With vdW-DF3-opt1, we obtain for S4WZr [Cm, monoclinic] a theoretical band-gap energy of 0.00 eV.
With GFN1-xTB (tight binding), we obtain for GaAl3As3Sb [R3m] a G_Hill of 24.74 GPa, a Young's modulus E in the Hill approximation of 63.85 GPa, an elastic tensor component C11 of 92.73 GPa, an elastic tensor component C12 of 39.01 GPa, an elastic tensor component C13 of 29.62 GPa and an elastic tensor component C33 of 78.17 GPa.
Calculations on ordered Sn0.5Ge0.5 [F-43m, cubic] with WC yield a density of electronic states g(E) within roughly 0.2 eV on either side of the Fermi level of 0.048 states/eV per atom.
With r2SCAN+D3(BJ), we obtain for 3R-S2Ta [R3m, rhombohedral] (-1% uniaxial deformation along [0001]) an average lateral strain of 0.021 %.
Calculations on NNb [Fm-3m, cubic] with rev-vdW-DF2 yield a mean atomic volume of 10.7 Å^3/atom. In the lab, it shows a volume of 10.47 Å³/atom (diffraction).
With r2SCAN, we obtain for ordered Ga0.75Al0.25P0.25As0.75 [Pmm2, orthorhombic] (biaxially strained by +0.5% in the (001) plane) an εs of 12.2.
With rVV10, we obtain for Br4ORbTa [C2, monoclinic] a theoretical band-gap energy of 2.01 eV.
With PET-OMAD-S+D3(BJ) (machine-learned potential), we obtain for Al4CO4 [Cmc21] (+1% biaxial strain in the (001) plane, other dimensions held) a strain energy of 2.387 meV/atom and a mean in-plane stress (negative in compression) of 3.051 GPa.
Calculations on ordered IrCo2Al0.5Ga2.5 [I4/mmm, tetragonal] with SevenNet-l3i5 (machine-learned potential) yield a mean atomic volume of 12.7 Å^3/atom.
Calculations on NaIrSe2 [R3m] with PET-MAD-S 1.6 (machine-learned potential) yield an elastic tensor component C44 of 12.40 GPa, an isotropic Poisson ratio (VRH) of 0.327, a polycrystalline longitudinal sound velocity of 3.537 km s⁻¹, a transverse sound velocity vt of the polycrystalline aggregate of 1.795 km s⁻¹ and a Debye temperature (elastic) of 217.9 K.
With DD-r2SCANH, we obtain for ordered Mg0.25Zn0.25Cd0.5Te [Cm, monoclinic] (biaxially strained by +3% in the (010) plane) a theoretical band-gap energy of 1.97 eV.
With r2SCAN, we obtain for Br2Fr2K2O [I4/mmm, tetragonal] an εs of 7.0.